ordered HfSi1.5Ge0.5C2 (space group R3m), +1.5% biaxial strain in the (0001) plane
functional: PBE
density of states N(E) averaged over approximately EF ± 0.2 eV: 0.168 states/eV per atom

TiNbSi4 (space group F222)
functional: r2SCAN
density of states N(E) averaged over approximately EF ± 0.2 eV: 0.246 states/eV per atom

rock salt SiC (space group Fm-3m)
functional: PBE+D3
density of states N(E) averaged over approximately EF ± 0.2 eV: 0.134 states/eV per atom
energy difference ΔE with respect to the P63mc phase: 704.3 meV/atom

LiInAuSn (space group F-43m)
functional: r2SCAN+D3(BJ)
density of states N(E) averaged over approximately EF ± 0.2 eV: 0.420 states/eV per atom
average vF: 9.250 10⁵ m/s

GaAlNP (space group P-6m2)
functional: r2SCAN
remark: doubtful
density of states N(E) averaged over approximately EF ± 0.2 eV: 0.054 states/eV per atom

NaIn3 (space group Pm-3m), on the lattice of NaPb3
functional: rSCAN
remark: doubtful: the k-mesh, or the interpolation on it, may be too coarse
density of states N(E) averaged over approximately EF ± 0.2 eV: 0.524 states/eV per atom

CaCu5-type LaCo5 (space group P6/mmm)
functional: PBE
density of states N(E) averaged over approximately EF ± 0.2 eV: 1.649 states/eV per atom
spin polarization around the Fermi energy: -81.32 %
maximum atom-resolved spin moment: 1.558 μ_B
experiment: ordered moment 1.76 μB (for Co, 293 K, time-of-flight neutron powder diffraction)

diamond cubic Sn, -0.8% uniaxial strain along [001]
functional: PBE+D3(BJ)
density of states N(E) averaged over approximately EF ± 0.2 eV: 0.062 states/eV per atom
energy difference ΔE with respect to the unstrained lattice: 0.271 meV/atom
applied uniaxial stress (σ > 0 for tension): -0.308 GPa

SrCaCr2O5 (space group Pmmm)
functional: r2SCAN+rVV10
remark: not the ground state
density of states N(E) averaged over approximately EF ± 0.2 eV: 0.540 states/eV per atom
spin polarization around the Fermi energy: 85.46 %
maximum atom-resolved spin moment: 2.533 μ_B

L10 NiCu (space group P4/mmm)
functional: revPBE
remark: doubtful
density of states N(E) averaged over approximately EF ± 0.2 eV: 1.265 states/eV per atom

Mo2Al (space group Fm-3m)
functional: PBE
density of states N(E) averaged over approximately EF ± 0.2 eV: 1.199 states/eV per atom
average vF: 3.444 10⁵ m/s

ordered TaW0.5Mo0.5C2 (space group Amm2), +3% biaxial strain in the (010) plane, other dimensions held
functional: PBEsol
density of states N(E) averaged over approximately EF ± 0.2 eV: 0.639 states/eV per atom
energy difference ΔE with respect to the unstrained lattice: 45.46 meV/atom
⟨σ∥⟩ (tension positive): 21.03 GPa